Computed values

| crystal | space group | system | functional | remark | result | expt. |
|---|---|---|---|---|---|---|
| BiSbTe3 | R3m, #160 | sheet, 3 monolayers | r2SCAN+D4 | doubtful | EA 4.4 eV | - |
| WSeTe | P-3m1, #164 | sheet, 4 monolayers | DFT (LDA) | - | theoretical smallest valence-to-conduction band gap at the same k-point 1.443 eV | - |
| WMoC2 (11-20) surface | P-6m2, #187 | d_slab = 8.7 Å | BLYP | - | D(E) averaged from about 0.2 eV below to about 0.2 eV above EF 0.446 states/eV per atom | - |
| Si2GeSn | P3m1 | - | SevenNet-l3i5 (machine-learned potential) | - | V/N 25 Å^3/atom | - |
| In2GaAl3Sb2As4 | Cm, #8 | - | PET-OMat-S (machine-learned potential) | - | V/N 28 Å^3/atom | - |
| Ti2AuCu | P4mm | (110) surface, 4.5 Å film | DFT-r2SCAN | - | D(E) averaged from about 0.2 eV below to about 0.2 eV above EF 1.022 states/eV per atom | - |
| vanadium dioxide(R) | - | - | MACE-MPA-0 (machine-learned potential) | doubtful: it relaxed to a cell whose proportions differ from the given one's by over 8% | V/N 10 Å^3/atom | volume 9.77 Å³/atom (diffraction) |
| GaBAs2 | P-4m2 | Te substituting for B, 1 in 8 | DFT-PBE | - | cell parameter a 3.826 Å; lattice parameter c 5.379 Å; avg. dopant–NN distance (4 neighbors) 2.784 Å; atomic volume change ΔΩ/Ω0 5.799 % | - |
| Pt10TlInAsP | Pmm2 | - | DFT-PBEsol | - | mean nearest-neighbour (NN) distance of indium for a coordination number of 12 2.844 Å | - |
| HP3-silicon disulfide | - | - | SevenNet-l3i5+D3(BJ) (machine-learned potential) | - | compression modulus 28 GPa | - |
| PdNb2S6 | C2/m | - | PET-MAD-S 1.6 (machine-learned potential) | doubtful: it includes the strain energy of another functional's geometry | enthalpy of formation -1.0 eV/atom | - |
| Ga2AsSb | P3m1, #156 | - | DFT-r2SCAN | - | V/N 26 Å^3/atom | - |